Computed values

compound, space group, theory, result, experiment
C6H18O6P3RuS6, "C2/c, monoclinic", r2SCAN+rVV10, volume 11.9 Å³ per atom, "volume 12.72 Å³/atom (298 K, diffraction)"
Au3Sr6N, "P21/c, monoclinic", DFT (r2SCAN), Fermi-level DOS projected onto Sr 4d orbitals (per eV per Sr atom) 0.42; Fermi-level DOS projected onto Au 5d orbitals (per eV per Au atom) 0.020; Fermi-level DOS projected onto N 2p orbitals (per eV per N atom) 0.17, -
Pd12Te, "P-1, triclinic", DFT (r2SCAN), mean Pd Bader volume 15.3 Å3; mean Te Bader volume 18.2 Å3, -
Ni2SrBa3, "C2/m, monoclinic", r2SCAN+rVV10, C44 7.2 GPa; C55 9.1 GPa; C66 4.9 GPa; C15 3.0 GPa; C25 0.0 GPa; C35 4.1 GPa, -
IrNi5, "P-62m, hexagonal", DFT (r2SCAN), electronic DOS at the Fermi energy 1.16 per eV per atom, -
Os2NbTa3, "Cmmm, orthorhombic", DFT (r2SCAN), electronic DOS at the Fermi energy 0.29 per eV per atom, -
AmK5O6, "C2/m, monoclinic", DFT (r2SCAN), me* (6° from c*) 20 m_0, -
Rh9Sc2Y, "R-3m, rhombohedral", DFT (r2SCAN), interband imaginary permittivity ε″ at 0.5 eV 92; interband imaginary permittivity ε″ at 0.75 eV 79; interband imaginary permittivity ε″ at 1 eV 67; interband imaginary permittivity ε″ at 1.25 eV 52; interband imaginary permittivity ε″ at 1.5 eV 42; interband imaginary permittivity ε″ at 2 eV 27, -